{"compound": "4H-SiC", "space_group": "P63mc", "system": "N substituting for C (site 2 of 2), 1 in 16", "method": "LDA", "remark": "doubtful", "M_tot per cell [μB]": 0.187, "maximum spin magnetic moment on a single atom [μB]": 0.013}
{"compound": "monoclinic Mo2W2S7Se", "space_group": "Pm", "method": "PBE+D3(BJ)", "theoretical E_gap [eV]": 0.80}
{"compound": "trigonal In3Ni2", "space_group": "P-3m1", "system": "neutral B interstitial defect (B_i), 30-atom supercell", "method": "r²SCAN", "electronic density of states near the Fermi level (within about 0.4 eV) [states/eV per atom]": 0.286}
{"compound": "2H-SnS2", "space_group": "P-3m1", "system": "2D slab, 4 layers thick", "method": "PBE+D3(BJ)", "cleaving energy [J/m^2]": 0.33}
{"compound": "Si4C3Ge", "space_group": "Pmm2", "system": "Al substituting for Si (next to 2 C), 1 in 16", "method": "LDA", "remark": "doubtful: it includes the strain energy of another functional's geometry", "ΔE_sub [eV]": -1.18}
{"compound": "zinc-blende GaP", "space_group": "F-43m", "system": "(110) surface, 9.6 Å film", "method": "HSE06@PBE", "electron affinity χ [eV]": 4.17, "expt.": "electron affinity = 3.74 eV ((110) face, photoemission ionisation energy less the band gap)"}
{"compound": "orthorhombic PtZrSi", "space_group": "Pnma", "method": "PET-OMAD-S (machine-learned potential)", "enthalpy of formation [eV/atom]": -1.24}
{"compound": "orthorhombic MoWS4", "space_group": "Pmmn", "method": "rev-vdW-DF2", "enthalpy of formation [eV/atom]": -1.01}
{"compound": "orthorhombic ZrHf4C2N3", "space_group": "Imm2", "system": "(010) surface, 4.6 Å thick layer", "method": "PBE", "theoretical E_gap [eV]": 0.00}
{"compound": "tetragonal Al2NiCo", "space_group": "P4/mmm", "method": "PBE", "net magnetic moment μ [μ_B/atom]": 0.13}
{"compound": "AgIn", "space_group": "P-6m2", "system": "(11-20) surface, 6.3 Å film", "method": "PBEsol", "specific surface energy [J/m^2]": 0.62}
{"compound": "cubic SnBaO3", "space_group": "Pm-3m", "method": "SevenNet-l3i5 (machine-learned potential)", "volume [A^3/atom]": 14.7, "expt.": "volume = 13.87 Å³/atom (diffraction)"}